* NiCo4V (#12): PBEsol (remark: doubtful) theoretical energy band gap 0.0 eV
* Mo2Ti2C3 (#2): HSE06 theoretical energy band gap 0.0 eV
* Ga2CuRu (#123), (110) facet, 8.8 Å film: HSE06 theoretical energy band gap 0.0 eV
* PbSnO3 (R-3): HSE06 (remark: doubtful: it relaxed to a cell whose proportions differ from the given one's by over 8%) theoretical energy band gap 4.4 eV [observed: PbSnO3 (Fd-3m): band gap 2.8 eV (powder, UV-vis diffuse reflectance)]